| Formula | Space group | System | Theory | Remark | Result | observed |
|---|---|---|---|---|---|---|
| B2 TiPt | - | - | r2SCAN+rVV10 | - | density of states within about 0.2 eV of the Fermi level 1.312 states/eV per atom; mean Fermi velocity 4.094 10⁵ m/s | - |
| CuAu2Sb2 | I4/mmm | - | PET-MAD-S 1.6 (machine-learned potential) | - | energy of formation 0.36 eV/atom | - |
| ScGaN2 | P3m1 | - | DFT-LDA | - | mean electron mass 0.27 m_e | - |
| pyrite-type MgTe2 | - | ε_biax = +1.5% in the (111) plane, all other strains zero | PET-OMat-S+D3(BJ) (machine-learned potential) | - | lowest optical phonon at the zone centre (negative if imaginary) 56.21 cm⁻¹ | - |
| AuCuO | Cmme | - | DFT-LDA | - | volume 14.3 Å³/atom | - |
| LiFeAsO4 | I-4 | - | PET-OMat-S (machine-learned potential) | - | elastic constant C44 24.09 GPa | - |
| hexagonal WSi2 | P6222 | - | DFT (PBE) | - | elastic constant C44 137.8 GPa; Poisson's ratio (Hill average) 0.227; longitudinal speed of sound in a polycrystal 6.541 km/s; transverse speed of sound in a polycrystal 3.889 km/s; elastic Debye temperature 536.8 K | WSi2 (I4/mmm): Poisson's ratio 0.15 (single crystal, ultrasonic pulse echo at room temperature), Debye temperature 715 K |
| AlGaNSb | Pc | - | LAK | - | computed band gap 0.00 eV | - |
| Mg3Cd5Te8 | Pm | - | DFT (PBE) | - | density 4.833 g/cm³; mean distance to the nearest neighbour 2.836 Å; lattice constant a 9.299 Å; lattice constant b 4.657 Å; lattice constant c 13.93 Å; β of the conventional cell 109.4 ° | - |
| SrMgVO4 | I4mm | under 10 GPa | DFT (PBE) | - | density of states within about 0.2 eV of the Fermi level 0.304 states/eV per atom; spin polarisation near the Fermi level 83.01 %; largest spin moment on one atom 0.591 μB | - |
| NiBr2 | - | two-dimensional crystal | DFT (PBE) | - | ionization energy 6.03 eV | - |
| Sr2PtO2S2 | Imm2 | under 9 GPa | DFT (PBE) | doubtful | density of states within about 0.2 eV of the Fermi level 0.093 states/eV per atom | - |
| HfZrSe4 | - | two-dimensional crystal | PET-MAD-S 1.6 (machine-learned potential) | without LO-TO splitting | top optical phonon 244 cm-1 | - |
| AgBiNCl | R3m | - | DFT-LDA | - | volume 18.6 Å³/atom | - |
| Ti2Rh5Ni2Al5 | P4mm | - | SevenNet-l3i5 (machine-learned potential) | - | lowest optical phonon at the zone centre (negative if imaginary) 43.92 cm⁻¹ | - |
| LiI | P6_3mc | - | MACE-MPA-0 (machine-learned potential) | - | volume 33.7 Å³/atom | LiI (Fm-3m): volume 27.00 Å³/atom (diffraction) |